Calculated properties

trigonal TaW3S7Te [P3m1, No. 156] by optB86b-vdW => volume 19.1 Å³ per atom
rhombohedral Mn5Al2 [R-3m, No. 166] by GGA-PBEsol (remark: doubtful) => volume 11.3 Å³ per atom
MgSc2CSn [P4/mmm] by WC => volume 17.7 Å³ per atom
hexagonal Mn3Ge [P63/mmc, No. 194] by GGA-PBEsol => volume 11.5 Å³ per atom
cubic Xe (xenon) [Fm-3m, No. 225] by HSE06+D3 => volume 71.9 Å³ per atom
monoclinic RuGe2 [C2/m, No. 12] by GGA-PBEsol => volume 15.3 Å³ per atom
trigonal Ce2NOCl [P3m1, No. 156], P3m1 order with 50% unlike pairs by GGA-PBEsol => volume 18.6 Å³ per atom
orthorhombic TaCoIr [Cmmm, No. 65] by r²SCAN => volume 13.9 Å³ per atom
L12 TaRh3 by HSE => volume 14.2 Å³ per atom; vs experiment: volume 14.38 Å³/atom (diffraction)
TiMo3Se6Te2 [Imm2], at 2 GPa by r²SCAN+D3(BJ) => volume 21.1 Å³ per atom
orthorhombic Zr3Se [Cmcm, No. 63] by HSE => volume 20.6 Å³ per atom
hexagonal NbSi [P63/mmc, No. 194] by r²SCAN => volume 16.1 Å³ per atom